Computed values

Task: estimate the PBE result for zinc-blende MgO.
Answer: average volume per atom 12.2 A^3/atom
Experiment gives MgO (Fm-3m) a volume of 9.34 Å³/atom (diffraction).

Q: What does PBE give for GaInO3 (I4/mcm) (under an applied pressure of 9 GPa)?
A: The average volume per atom is 10.7 A^3/atom.
Experimentally, GaInO3 (P63/mmc) at ambient pressure has a volume of 11.42 Å³/atom (diffraction).

Task: estimate the PBE result for rhombohedral Sb (uniaxial strain ε = -0.5% along [11-20]).
Answer: average volume per atom 32.7 A^3/atom
Experimentally, unstrained Sb (R-3m) has a volume of 29.96 Å³/atom (4 K, diffraction).

Task: estimate the PBEsol result for Te11Se (C2).
Answer: average volume per atom 31.4 A^3/atom

Task: estimate the PBEsol result for Al5N2Sb2As (C2).
Answer: average volume per atom 18.4 A^3/atom

Q: What does PBE give for PbSrTi2O6 (P4/mmm)?
A: The average volume per atom is 12.3 A^3/atom.

Task: estimate the PBE result for Rh.
Answer: average volume per atom 14.1 A^3/atom
In the lab, Rh (Fm-3m) shows a volume of 13.75 Å³/atom (diffraction).

Q: What does PET-OMat-S (machine-learned potential) give for AlC2N (Pmm2)?
A: The average volume per atom is 8.4 A^3/atom.

Q: What does PBEsol give for WMo2 (P-3m1) (+1% biaxial strain in the (0001) plane)?
A: The average volume per atom is 15.7 A^3/atom.

Q: What does WC give for ordered Mg0.5Hg0.5Se0.5Te0.5 (P3m1)?
A: The average volume per atom is 30.5 A^3/atom.

Q: What does LDA give for Heusler SnMnNi2?
A: The average volume per atom is 12.8 A^3/atom.
Experiment gives it a volume of 13.91 Å³/atom (diffraction).

Task: estimate the SevenNet-0+D3(BJ) (machine-learned potential) result for InTi3N (Pm-3m) (uniaxial strain ε = +0.75% along [110]).
Answer: average volume per atom 14.3 A^3/atom

Task: estimate the SevenNet-0 (machine-learned potential) result for ordered LiTa0.5Nb0.5O3 (C2) (+1.5% (001) biaxial strain).
Answer: average volume per atom 12.9 A^3/atom

Q: What does SevenNet-l3i5 (machine-learned potential) give for Ag7AuIn4 (P-6m2) (at 8 GPa)?
A: The average volume per atom is 18.3 A^3/atom.

Task: estimate the r2SCAN+D3(BJ) result for ordered H2Mg0.5Zn0.5O2 (C2/m).
Answer: average volume per atom 7.9 A^3/atom

Q: What does PET-OMat-S (machine-learned potential) give for HgCd2Te3 (Imm2)?
A: The average volume per atom is 36.6 A^3/atom.

Q: What does PBEsol give for ordered In0.5Sc0.25Al0.25N (R3m) (+0.5% (0001) biaxial strain)?
A: The average volume per atom is 11.3 A^3/atom.

Q: What does r2SCAN+D4 give for Au2SO4 (Fddd)?
A: The average volume per atom is 16.2 A^3/atom.

Task: estimate the PET-OMAD-S (machine-learned potential) result for AuInS3 (C2/c) (-2.4% (100) biaxial strain).
Answer: average volume per atom 20.7 A^3/atom

Q: What does MS2 give for Mo (Im-3m) (at 3 GPa)?
A: The average volume per atom is 15.3 A^3/atom.
In the lab, Mo (Im-3m) at ambient pressure shows a volume of 15.58 Å³/atom (diffraction).

Q: What does PBE give for In8N7P (Cm)?
A: The average volume per atom is 17.2 A^3/atom.

Task: estimate the PET-OMAD-S (machine-learned potential) result for ordered Sr0.5Ca0.5WS3 (P4/mmm).
Answer: average volume per atom 20.7 A^3/atom

Task: estimate the AM05 result for NaCl-type BaSe.
Answer: average volume per atom 35.7 A^3/atom
In the lab, BaSe (Fm-3m) shows a volume of 35.94 Å³/atom (diffraction).

Task: estimate the PBEsol result for TaTiGaO6 (P4_2nm) (under an applied pressure of 2.5 GPa).
Answer: average volume per atom 10.6 A^3/atom

Q: What does MACE-MPA-0 (machine-learned potential) give for Ba10InAl10Sb (Pmm2)?
A: The average volume per atom is 32.6 A^3/atom.

Q: What does PBE+D3(BJ) give for ReMo2NbS8 (P3m1)?
A: The average volume per atom is 17.4 A^3/atom.

Q: What does PBE give for AlTi4N3 (P6_3/mmc)?
A: The average volume per atom is 11.4 A^3/atom.
Measurements on it find a volume of 11.33 Å³/atom (diffraction).

Task: estimate the PBE result for Cu (Im-3m) (at 9 GPa).
Answer: average volume per atom 11.4 A^3/atom
As measured, Cu (Fm-3m) at ambient pressure has a volume of 11.58 Å³/atom (diffraction).

Q: What does PBE give for AlB2-type VB2?
A: The average volume per atom is 7.9 A^3/atom.
In the lab, VB2 (P6/mmm) shows a volume of 7.82 Å³/atom (diffraction).

Q: What does MACE-MPA-0+D3(BJ) (machine-learned potential) give for HfSiC2 (P3m1)?
A: The average volume per atom is 13.0 A^3/atom.

Task: estimate the PBE result for CrTi2TaC4 (Cmmm) (+2% uniaxial strain along [001]).
Answer: average volume per atom 10.2 A^3/atom

Task: estimate the PBEsol result for BaCa2Ti3O9 (Cmmm) (+0.5% biaxial strain in the (100) plane).
Answer: average volume per atom 11.9 A^3/atom